Sn3MoS6Se2 [P3m1] | rVV10 | volume: 23.3 Å³ per atom
La1 Li1 Te2 [R-3m] | LDA | volume: 29.5 Å³ per atom
Ca1 Ge1 Rh1 Si2 [I4mm] | LDA+SOC | volume: 17.3 Å³ per atom
Cu3 S4 V1 [P-43m] | revTPSS | volume: 17.8 Å³ per atom; vs experiment: volume 19.59 Å³/atom (diffraction)
Ga1 N1 Ti2 [R-3m] | TM | volume: 12.9 Å³ per atom
InVO4-V, biaxial ε_∥ = +0.75%, (100) plane | PBEsol | volume: 11.0 Å³ per atom; vs experiment: unstrained InVO4 (Cmcm): volume 13.53 Å³/atom (diffraction)
Na3Ag2AuC6 [C2/m] | optB86b-vdW | volume: 18.1 Å³ per atom
Ag3VTe4 [P-43m] | PBEsol | volume: 31.3 Å³ per atom
O6 Pb3 Si1 [R-3] | AM05 | volume: 12.9 Å³ per atom
HfCoZn [Cmcm], +1.5% uniaxial strain along [100] | r2SCAN+SOC | volume: 14.9 Å³ per atom
Ge1 Se4 Sn1 [C2/m], biaxial ε_∥ = +1.5%, (100) plane | r2SCAN+D3(BJ) | volume: 25.0 Å³ per atom
BaO [P42/mnm] | r2SCAN+SOC | volume: 27.0 Å³ per atom